When Ba3H4O9Sn2 [C2/m, No. 12] is calculated with DFT-r2SCAN, the cell volume per atom is 12.1 Å3/atom.
We ran DFT-HSE06 on Be2CoO3 [Cmc21, No. 36] and found that its theoretical VBM–CBM gap is 4.88 eV.
When CaLa3Mn4O12 [Pm, No. 6] is calculated with DFT-r2SCAN, the density is 6.23 g/cm3, the energy above the lowest-energy combination of other phases is -9 meV per atom, the cohesive energy is 5.98 eV atom⁻¹ and the Fermi-level density of states is 0.09 per eV per atom.
When AuCl2Rb [I4/mcm, No. 140] is calculated with r²SCAN+rVV10, the E_form is -1.32 eV atom⁻¹.
When BF6H2P [P1, No. 1] is calculated with DFT-HSE06, the theoretical VBM–CBM gap is 9.41 eV.
When AgSe2Y [I41md, No. 109] is calculated with HSEsol, the net spin moment is 0.00 Bohr magnetons per atom.
We ran DFT-r2SCAN on VOsP [Pnma] and found that its maximum on-site magnetic moment is 1.65 μ_B, its magnetisation μ0M is 0.00 T, its magnitude of the spin polarization at the Fermi level is 0.0 % and its energetic preference for ferromagnetism over the lowest-lying alternative ordering is -88 meV per magnetic atom.
We ran DFT-r2SCAN on Cd2MgPt4Zn [P4/mmm, No. 123] and found that its theoretical VBM–CBM gap is 0.00 eV.
We ran DFT-PBE on Tl2PtI6 [P21/c] and found that its density is 6.28 g/cm3, its energy above the lowest-energy combination of other phases is -18 meV per atom and its cohesive energy is 2.33 eV atom⁻¹.
We ran PBE0 on BrF4K [P4/mmm, No. 123] and found that its net spin moment is 0.00 Bohr magnetons per atom.
When CoFe2Rh [Fm-3m, No. 225] is calculated with DFT-PBE, the density is 8.99 g/cm3, the energy above the lowest-energy combination of other phases is 43 meV per atom, the cohesive energy is 5.16 eV atom⁻¹ and the Fermi-level density of states is 0.96 per eV per atom.
Measurements on Cl2Pd (Pnnm) find a volume of 23.33 Å³/atom (diffraction). When Cl2Pd [P-3, No. 147] is calculated with r²SCAN+rVV10, the cell volume per atom is 22.9 Å3/atom.